Computed values

crystal  space group  system  theory  remark  result  experimental value
tetragonal SiZr2  I4/mcm, No. 140  (211)-oriented surface  DFT-r2SCAN  -  surface energy per unit area 2.07 J m⁻²  -
orthorhombic BCo  Pnma, No. 62  wavelength: 633, thickness: 10  DFT-PBEsol  -  planar-surface αs 40 %; visible light transmittance of a film 10 nm thick 22 %; spectral width of the hyperbolic region 0.00 eV; reflectance difference between polarizations at 633 nm 14 points; average C_abs/V of a small sphere in water (λ = 400–700 nm) 17.3 μm² per μm³; average C_abs/V of a small sphere in water (λ = 700–1350 nm) 2.85 μm² per μm³  -
rhombohedral F5Sr2  R3m, No. 160  -  DFT-r2SCAN  -  calculated VBM–CBM gap 0.88 eV  -
orthorhombic SSi  Cmcm, No. 63  -  DFT-HSE06  -  calculated VBM–CBM gap 0.95 eV  -
high-temperature clinoenstatite (MgO3Si)  C2/c, No. 15  (110)-oriented surface  DFT-r2SCAN  -  VBM depth below vacuum 7.28 eV  -
KTa2Te4  Pmm2  -  r²SCAN+rVV10  -  mass density 7.01 g cm⁻³; energy above the convex hull of competing phases 26 meV/atom; E_coh 4.54 eV atom⁻¹  -
monoclinic AlFeNa2O12Si4  C2, No. 5  -  derived from displacements and Berry phases for the dielectric response (r²SCAN+U)  -  mean wavenumber of the polar vibrational modes 289 cm-1  -
zircon-type CrErO4  -  -  r²SCAN+U  -  atomic volume 12.8 Å³/atom  volume 12.89 Å³/atom (diffraction)
cubic ordered Mg0.75Zn0.25Te  P-43m, No. 215  -  an independent-particle absorption spectrum (r²SCAN+rVV10, shifted to G0W0's gap)  -  calculated absorption onset relative to the band gap 0.02 eV; optical anisotropy Δn (589 nm) 0.000; real refractive index (589 nm) 2.38  -
tetragonal Fe2Ga3Mn4  I4/mmm, No. 139  (107)-oriented surface  DFT-r2SCAN  -  E_vac − EF 4.37 eV  -
tetragonal AsCu8  I4/mmm, No. 139  -  DFT-r2SCAN  -  ρph(300 K) along the best-conducting direction (r2SCAN, SOC-corrected where applicable) 8.68 μΩ·cm  -
tetragonal AsCuHfSi  P4/nmm, No. 129  -  r²SCAN, with independent particles  -  film extinction coefficient at 365 nm 2.23; film refractive index at 365 nm 3.29  -
monoclinic MgMnO7P2  C2, No. 5  temperature: 300, mass of: Mg, mass: 300.0  Boltzmann equation in r²SCAN+U, with Mg's mass set to 300  without scattering by spins  r2SCAN+U Boltzmann-transport lattice thermal conductivity κ_lat at 300 K, averaged over x, y and z, with the mass of one element artificially changed 1.47 W/(m·K); κL along the highest-κL direction with one element's mass modified (BTE, r²SCAN+U, 300 K) 1.68 W/(m·K); lowest directional κL at 300 K (r2SCAN+U, phonon BTE, one element's mass altered) 1.20 W/(m·K); κL,max/κL,min at 300 K with the mass of one element modified (r²SCAN+U, BTE) 1.40; r2SCAN+U BTE mean phonon thermal conductivity κph at 300 K with no isotope disorder and the mass of one element substituted 1.47 W/(m·K); κ_lat(300 K) along the a axis from the BTE with r2SCAN+U force constants and mass substitution on one element 1.52 W/(m·K)  -
Mn7Pt9  I4/mmm  (101) surface  DFT-r2SCAN  -  surface energy per unit area 2.04 J m⁻²  -
InAl2As3  Cc  -  DD-RSH-CAM with spin-orbit coupling  -  calculated VBM–CBM gap 2.07 eV  -
rhombohedral Bi3Se2Te2  R-3m, No. 166  -  r²SCAN, with independent particles  -  film extinction coefficient at 193 nm 1.04; film refractive index at 193 nm 0.85  -
rhombohedral I3LiSn  R-3, No. 148  -  DFT-HSE06  -  atomic volume 37.2 Å³/atom  -
Mg2SeS  P-4m2  -  AMSET without the carriers' screening of phonons (r²SCAN's bands fitted to HSE06's, with spin-orbit coupling)  -  ratio of POP to total scattering rate for holes in the pristine crystal at T = 600 K 83 %; p-type power factor anisotropy at 600 K (AMSET, best-axis peak over worst-axis value at the same doping) 4.7; p-type PF_max (AMSET, best axis, 600 K) 12.3 μW/(cm K²); σ (p = 10¹⁹ cm⁻³, 600 K, AMSET) 4 S/cm; AMSET carrier mobility at a p-type doping level of 10¹⁹ cm⁻³ and T = 600 K 2 cm² V⁻¹ s⁻¹  -
orthorhombic CHf3Sn  Cmcm, No. 63  (011)-oriented surface  DFT-r2SCAN  -  E_vac − EF 3.74 eV  -
tetragonal GaO3Si  I41/a, No. 88  (110)-oriented surface  DFT-r2SCAN  -  surface energy per unit area 0.83 J m⁻²  -
InMoO3  P-1  -  r²SCAN+U  -  max. atomic moment 1.64 μB; net magnetization 0.00 T  -
alpha-O4TeV  -  -  Meep, on r²SCAN+U+rVV10 with the gap of HSE06  -  extinction ratio of the wire-grid polariser at a wavelength of 365 nm 0.3 dB; transmission of the wire grid at 365 nm 96 %  -
trigonal BiO6RuTi  P312, No. 149  -  DFT-r2SCAN  -  calculated min. direct gap 0.73 eV  -
B1 CaO  -  temperature: 600  Boltzmann equation in PET-MAD, on a structure that the potential relaxed and DFT didn't  -  mean lattice thermal conductivity κL at 600 K (BTE, machine learning potential) 11.66 W/(m·K); phonon thermal conductivity in the direction of highest conductivity at 600 K from Boltzmann transport calculations with an ML potential 11.66 W/(m·K); κL along the lowest-κ direction at 600 K (MLIP, BTE) 11.66 W/(m·K); ratio of κL along the most conductive direction to that along the least conductive at 600 K (Boltzmann transport, ML interatomic potential) 1.00; MLIP-BTE average κ_lat at 600 K with no isotope scattering 11.83 W/(m·K); mean relative phonon linewidth at 600 K (BTE, machine-learning potential) 4.75 %  -